First-principles data

rock-salt strontium monoselenide in #225 by MS2 -> harmonic mean of the directional hole effective masses 0.484 m0
WMoGeSi in #25 by PBE -> average DOS within approximately ±0.2 eV of the Fermi level 0.367 states/eV per atom, mean carrier speed at the Fermi energy 4.191 10⁵ m/s
Ir2CuAl in #156 by PBEsol -> crystallographic density D_x 14.63 g/cm3, mean distance to the closest neighbouring atom 2.579 Å, unit cell dimension a 2.724 Å, c 8.388 Å, mean distance d_avg of the 12 nearest atoms from the Ir site 2.694 Å
delafossite ScCuO2 in #166 by r2SCAN (remark: doubtful) -> harmonic mean of the directional hole effective masses 0.996 m0
calcium dicarbide in #139, (100)-plane biaxial strain: +1.6% by PBEsol -> calculated band gap E_g 1.07 eV
Al2PSb in #156, (0001)-plane biaxial strain: -1.5% by PBEsol (remark: without LO-TO splitting) -> maximum zone-center phonon frequency (no LO-TO splitting) 418 cm-1
Na2AuSn in #216 by optB88-vdW -> average DOS within approximately ±0.2 eV of the Fermi level 0.344 states/eV per atom, mean carrier speed at the Fermi energy 7.679 10⁵ m/s
hexagonal La2O3 in P-3m1, at 7.5 GPa by PBE0@PBE -> calculated direct gap E_g,dir 6.493 eV; vs experimental value: La2O3 (C-form, Ia-3): optical gap 5.6 eV (film, onset of strong absorption, UV absorption edge)
elemental lithium in #229 by WC -> average DOS within approximately ±0.2 eV of the Fermi level 0.473 states/eV per atom, mean carrier speed at the Fermi energy 8.474 10⁵ m/s, Drude ħω_p (rms average over x, y and z) 6.760 eV, ⟨ρλ⟩ (orientational average) 9.389 10⁻¹⁶ Ω m²; vs experimental value: plasma energy 6.4 eV (Drude fit to optical data)
TiRu2 in #65 by PBEsol -> crystallographic density D_x 9.861 g/cm3, mean distance to the closest neighbouring atom 2.625 Å, unit cell dimension a 3.855 Å, cell parameter along the b axis 11.79 Å, c 3.706 Å, mean distance d_avg of the 12 nearest atoms from the Ru site 2.701 Å
rock-salt sodium bromide in #225, under 0.5 GPa pressure by GW (G0W0@PBE) -> calculated band gap E_g 6.65 eV; vs experimental value: NaBr (NaCl structure, Fm-3m) at ambient pressure: band gap 7.5 eV
boron nitride in #187, (0001)-plane biaxial strain: -1% by GFN1-xTB (tight binding) -> volume 9.1 A^3/atom; vs experimental value: unstrained BN (F-43m): volume 5.91 Å³/atom (diffraction)
Si2GeSn in #115, (001)-plane biaxial strain: -2% by PBEsol -> compression modulus 77 GPa
PbCdSe2 in #166 by PBEsol (remark: doubtful: the gap is so narrow that the bands may be inverted) -> CBM effective mass 0.19 m0
Na2HgS2 in #139 by mBJ -> CBM effective mass 0.55 m0
CdGeN2 in R3m, on the lattice of ZnGeN2 by rSCAN -> average DOS within approximately ±0.2 eV of the Fermi level 0.079 states/eV per atom
B20 PtAl in #198, under 5 GPa pressure by PBEsol -> unit cell dimension a 4.831 Å, crystallographic density D_x 13.09 g/cm3, mean distance to the closest neighbouring atom 2.578 Å, d_min(Pt–first shell) 2.578 Å, first-shell Pt bond distance (max.) 2.592 Å, volumetric strain -2.306 %; vs experimental value: PtAl (FeSi type, P213) at ambient pressure: a = 4.863 Å (powder XRD with LaB6 standard); PtAl (P213) at ambient pressure: density 12.8 g/cm³ (X-ray)
GaAl2PAs2 in #8 by PET-OMAD-S (machine-learned potential) -> G_H 37.77 GPa, Hill-averaged Young's modulus 96.23 GPa, Poisson's ratio (Voigt–Reuss–Hill average) 0.274, theoretical Vickers hardness (H_v, empirical model) 5.703 GPa, longitudinal wave velocity of the polycrystalline aggregate 5.623 km/s, speed of sound (shear waves, polycrystal) 3.137 km/s
MgHgS2 in #115, uniaxial strain ε = -3% along [001] by PET-MAD-S 1.6+D3(BJ) (machine-learned potential) -> volume 23.8 A^3/atom
matlockite-type BaFCl, under 6 GPa pressure by PBEsol -> compression modulus 76 GPa; vs experimental value: BaFCl (P4/nmm) at ambient pressure: bulk modulus 62 GPa
K3Li5S4 in #215 by vdW-DF2 (remark: doubtful: the cell and its end members may not have kept one structure) -> enthalpy of mixing ΔH_mix from the Fm-3m end members Li2S and K2S 210.8 meV atom⁻¹
TaTiC2 in P4/mmm by PBEsol -> average DOS within approximately ±0.2 eV of the Fermi level 0.294 states/eV per atom, mean carrier speed at the Fermi energy 6.840 10⁵ m/s, G_H 230.3 GPa, Hill-averaged Young's modulus 553.5 GPa, elastic constant C11 601.8 GPa, elastic constant C12 208.9 GPa
PbSnSeTe in #160 by PBEsol -> unit cell dimension a 4.380 Å, c 21.45 Å, crystallographic density D_x 7.442 g/cm3, mean distance to the closest neighbouring atom 3.047 Å
LiBePS4 in #82 by PBEsol -> frequency of the lowest Γ-point optical mode (negative values denote imaginary frequencies) 109.6 cm-1, average high-frequency dielectric constant 5.241, mean phonon thermal conductivity κ_ph at a temperature of 300 K 6.661 W/(m K), in-plane (⊥ c) lattice thermal conductivity at 300 K 6.426 W/(m K), c-axis lattice thermal conductivity at 300 K 7.131 W/(m K), average lattice thermal conductivity of the isotopically pure crystal at 300 K 6.710 W/(m K)
TaMo in #221 by r2SCAN -> λ_ep 0.273, electronic MFP λ_e (T = 300 K) 15.47 nm
PtCu2Al in P-3m1 by PET-MAD-S 1.6 (machine-learned potential) -> formation enthalpy -0.15 eV atom⁻¹
rock-salt barium monotelluride, (110)-plane biaxial strain: -2% by LDA -> calculated direct gap E_g,dir 1.580 eV
CaF2-type PtGa2, (110) biaxial strain, ε_∥ = -3%, ε_⊥ = 0 by PBE (remark: doubtful) -> energy difference ΔE with respect to the unstrained lattice 26.37 meV atom⁻¹
HfSiC2 in #160 by MACE-MPA-0 (machine-learned potential) -> frequency of the lowest Γ-point optical mode (negative values denote imaginary frequencies) 65.95 cm-1
nickel(I) iodide in #225 by PBEsol -> electronic MFP λ_e (T = 300 K) 5.749 nm
Mo2RuCu in P4mm by LDA (remark: doubtful: it includes the strain energy of another functional's geometry) -> formation enthalpy 0.26 eV atom⁻¹
Ge3Sn in #115 by revPBE -> calculated band gap E_g 0.00 eV